Calculated properties

Crystal, Symmetry, Case, Functional, Remark, Result, measured
rhombohedral BaSnNCl, "R3m, rhombohedral", -, PET-MAD-S 1.6 (machine-learned potential), -, second-order elastic constant C11 25.53 GPa; second-order elastic constant C12 67.17 GPa; second-order elastic constant C13 12.50 GPa; second-order elastic constant C33 28.91 GPa; second-order elastic constant C44 10.77 GPa, -
rutile titanium(IV) oxide, -, "(001) biaxial strain, ε = -0.5%", GFN1-xTB (tight binding), -, E_strain 0.365 meV/atom; ⟨σ_∥⟩ (tension positive) -1.263 GPa, -
monoclinic HfWO₅, "C2, monoclinic", -, mBJ, doubtful, m_h* (harmonic average over directions) 3.810 m_0, -
tetragonal Ga₂AlSb₃, "I-4m2, tetragonal", "(001) biaxial strain, ε = -1%", HSE06@PBE, -, calculated E_g 1.16 eV, -
rhombohedral ZrSi₃C₄, "R3m, rhombohedral", -, GFN1-xTB (tight binding), doubtful: the cell is unstable against strain in DFT, second-order elastic constant C11 319.5 GPa; second-order elastic constant C12 110.4 GPa; second-order elastic constant C13 81.86 GPa; second-order elastic constant C33 312.9 GPa; second-order elastic constant C44 -15.34 GPa, -
hexagonal tantalum(III) nitride, "P6₃mc, hexagonal", -, PBE, -, mean atomic volume 13.2 Å³ per atom, TaN (P6/mmm): volume 11.31 Å³/atom (diffraction)
trigonal ordered In₀.₅Ga₀.₅S₀.₂₅Se₀.₇₅, "P3m1, trigonal", "(0001) biaxial strain, ε_∥ = -3%, ε_⊥ = 0", PBE+D3(BJ), -, CBM effective mass 0.13 m_0, -
rhombohedral barium manganese trioxide, "R3m, rhombohedral", "(0001) biaxial strain, ε = +4.5%", mBJ, -, largest local spin magnetic moment μ_spin 2.548 μB, "unstrained BaMnO3 (hexagonal, P63/mmc): ordered moment 3 μB (for Mn, 1.8 K)"
B2 RuAl, Pm-3m, -, rev-vdW-DF2, without LO-TO splitting, highest-frequency Γ mode without LO–TO splitting 306 1/cm, -
orthorhombic Au₆SnSb, "Pmm2, orthorhombic", -, PBE, -, mean atomic volume 20.3 Å³ per atom, -
Ni2In-type Mn₂Sn, -, -, PBEsol, doubtful, mean density of states in a window of roughly ±0.2 eV centred on E_F 0.746 states/eV per atom; ab-plane unscreened plasma frequency 4.124 eV, -
TlIn3N4, P3m1, -, PBEsol, -, formation energy 0.18 eV/atom, -
iron monosulfide, -, two-dimensional structure, PBE, -, mean density of states in a window of roughly ±0.2 eV centred on E_F 0.493 states/eV per atom, -
ScTiCu2, P4/mmm, -3.6% biaxial strain in the (001) plane, LDA, -, mean density of states in a window of roughly ±0.2 eV centred on E_F 1.263 states/eV per atom; average electron speed at the Fermi level 2.344 10⁵ m/s; electron spin polarization in an energy window around E_F 4.95 %; largest local spin magnetic moment μ_spin 0.277 μB, -
inverse spinel magnesium gallium oxide, "Imma, orthorhombic", -1.6% [010] uniaxial strain, HSE06@PBE, -, calculated smallest direct gap 4.534 eV, -
orthorhombic ordered Sr₀.₅Ca₀.₅SnO₃, "Pmma, orthorhombic", "Pmma chemical order, 33% hetero-pairs", HSE06, doubtful: it includes the strain energy of another functional's geometry, energy per atom referenced to the Imm2 atomic arrangement 3.106 meV/atom, -
orthorhombic Ti₃VO₈, "Cmmm, orthorhombic", -, PBEsol, -, mean atomic volume 10.2 Å³ per atom, -
Ag3CuNi2Sn2, P-4m2, -0.8% biaxial strain in the (001) plane, r2SCAN, -, mean density of states in a window of roughly ±0.2 eV centred on E_F 0.408 states/eV per atom, -
Ca2MnZn2Ga9, C222, -, PBE, -, a-axis length 5.043 Å; b-axis lattice constant 10.18 Å; lattice constant c 10.28 Å, -
3C-carborundum, "F-43m, cubic", -1% [001] uniaxial strain, vdW-DF-cx, -, mean atomic volume 10.5 Å³ per atom, unstrained SiC (F-43m): volume 10.35 Å³/atom (diffraction)
Re3B, Cmcm, at 8 GPa, WC, -, calculated E_g 0.00 eV, "Re3B (Cmcm) at ambient pressure: band gap 0 eV (a metal, no gap)"
trigonal Ga₂AlP₂As, "P3m1, trigonal", -, PET-OMat-S (machine-learned potential), -, second-order elastic constant C44 40.15 GPa, -
cubic VGe₃, "Pm-3n, cubic", -, PW91, -, net spin moment 0.45 Bohr magnetons per atom, -
tetragonal Sr₂ZrRuO₆, "I4/m, tetragonal", "(001) biaxial strain, ε_∥ = -4.5%, ε_⊥ = 0", r²SCAN+rVV10, -, net spin moment 0.20 Bohr magnetons per atom, -
L12 YIn₃, -, -, r2SCAN, -, mean atomic volume 24.6 Å³ per atom, volume 24.33 Å³/atom (diffraction)
Sn3Pb3Si2, P3m1, -, SevenNet-l3i5 (machine-learned potential), -, formation energy 0.28 eV/atom, -
Mn2FeNi, P4mm, -, PBEsol, doubtful, net spin moment 0.52 Bohr magnetons per atom, -
tetragonal ordered Sn₀.₂₅Si₀.₂₅Ge₀.₅, "I-42d, tetragonal", "(001) biaxial strain, ε = -3%", PBEsol, -, softest optical mode frequency at q = 0 (negative if unstable) 57.46 1/cm, -
Mg2CdZn2O5, R3m, -, SCAN, -, m_h* (harmonic average over directions) 1.102 m_0, -
orthorhombic Pt₅PdGe₂Si, "Amm2, orthorhombic", "(001) biaxial strain, ε = +2.4%", r²SCAN+rVV10, -, mean density of states in a window of roughly ±0.2 eV centred on E_F 0.200 states/eV per atom, -
tetragonal MgCo₄O₅, "I-4m2, tetragonal", -, PBEsol, -, net spin moment 1.02 Bohr magnetons per atom, -
InWO3, Pm-3m, +1.5% uniaxial strain along [001], PBE+rVV10L, -, E_strain 2.538 meV/atom; tension-positive uniaxial stress 4.305 GPa, -